{"formula": "BiAlSr2O6", "sg": "I4/m", "case": "(100) face, 8.3 Å thick layer", "xc": "HISS", "calculated minimum direct band gap [eV]": 2.405}
{"formula": "BiInTe2", "sg": "R3m", "case": "(11-20) face, 6.6 Å thick layer", "xc": "HISS", "calculated minimum direct band gap [eV]": 0.849}
{"formula": "Ga2CuAsSe2", "sg": "Cmc21", "case": "(100) face, 11.9 Å thick layer", "xc": "HSE", "calculated minimum direct band gap [eV]": 1.300}
{"formula": "In2PSb", "case": "(110) surface slab, thickness of about 9 Å, with substitution of the outermost P by N", "xc": "HSE", "calculated minimum direct band gap [eV]": 1.107}
{"formula": "SrHN", "sg": "I4mm", "case": "(110) surface, 15.9 Å film", "xc": "r²SCAN", "calculated minimum direct band gap [eV]": 1.379}
{"formula": "CsRbHCl", "sg": "R3m", "xc": "r2SCAN+D3(BJ)", "calculated minimum direct band gap [eV]": 3.890}
{"formula": "HgCd2S3", "sg": "Cmc21", "case": "(100) face, 18.6 Å thick layer", "xc": "HSE", "calculated minimum direct band gap [eV]": 1.938}
{"formula": "Cs5AgBr4", "sg": "I4/mmm", "case": "(110) surface, 7.2 Å film", "xc": "HSE", "calculated minimum direct band gap [eV]": 2.551}
{"formula": "silver thiogallate", "sg": "Pmn21", "case": "(100) face, 3.9 Å thick layer", "xc": "HSE", "calculated minimum direct band gap [eV]": 3.131, "measured": "bulk AgGaS2 (chalcopyrite, I-42d): band gap 2.55 eV"}
{"formula": "alpha-CsReO4", "sg": "I41/amd", "case": "(001) surface, 11.0 Å film", "xc": "LDA", "calculated minimum direct band gap [eV]": 4.119}
{"formula": "BaAl2S4", "case": "(100) film, about 8 Å thick (on the ordered crystal's own axes), with Te for the outermost S", "xc": "HISS", "calculated minimum direct band gap [eV]": 3.732}
{"formula": "B2PAs", "sg": "I-42d", "case": "(110) face, 9.8 Å thick layer", "xc": "PBEsol+D3(BJ)", "calculated minimum direct band gap [eV]": 1.114}
{"formula": "Cd5SSe4", "sg": "I-4m2", "case": "(100) face, 8.5 Å thick layer", "xc": "optB86b-vdW", "calculated minimum direct band gap [eV]": 1.319}
{"formula": "Cs2UO4", "sg": "I4/mmm", "case": "(100) surface, 10.9 Å film", "xc": "HSE", "calculated minimum direct band gap [eV]": 3.057}
{"formula": "lithium aluminum selenide", "sg": "Pna21", "case": "(010) face, 4.1 Å thick layer", "xc": "HSE", "calculated minimum direct band gap [eV]": 4.209, "measured": "bulk LiAlSe2 (Pna21): band gap 3.6 eV (powder, optical band gap)"}
{"formula": "InSnS2Br", "sg": "P21/m", "xc": "HSE", "calculated minimum direct band gap [eV]": 2.053}
{"formula": "HfTeH2", "sg": "R3m", "case": "(11-20) face, 5.3 Å thick layer", "xc": "sX-LDA", "calculated minimum direct band gap [eV]": 1.256}
{"formula": "Be3ZnO4", "sg": "I-42m", "xc": "r²SCAN", "calculated minimum direct band gap [eV]": 5.159}
{"formula": "Bi2CaLi2Na2", "sg": "R-3m", "case": "(11-20) face, 12.3 Å thick layer", "xc": "HSE12", "calculated minimum direct band gap [eV]": 1.131}
{"formula": "IrAsTe", "sg": "Pca21", "case": "(010) face, 6.2 Å thick layer", "xc": "HISS+SOC", "remark": "doubtful: the step to a band edge, which was taken from another method's bands, may not hold here", "calculated minimum direct band gap [eV]": 1.568}
{"formula": "AgGaTe2", "sg": "P21/c", "case": "(010) surface, 12.2 Å film", "xc": "HSE", "calculated minimum direct band gap [eV]": 1.891, "measured": "bulk AgGaTe2 (chalcopyrite, I-42d): band gap 1.32 eV (direct)"}
{"formula": "CdKRbO2", "sg": "I4mm", "xc": "GGA-PBEsol", "calculated minimum direct band gap [eV]": 1.652}
{"formula": "Cs2BeO2", "sg": "C2/m", "case": "(010) surface, 11.7 Å film", "xc": "HSEsol", "calculated minimum direct band gap [eV]": 3.021}
{"formula": "MgZn3O4", "sg": "I4/mmm", "case": "(100) surface, 8.5 Å film", "xc": "HSE", "calculated minimum direct band gap [eV]": 3.196, "measured": "MgZn3O4 (alloy, P63mc): band gap 3.83 eV (film, optical absorption)"}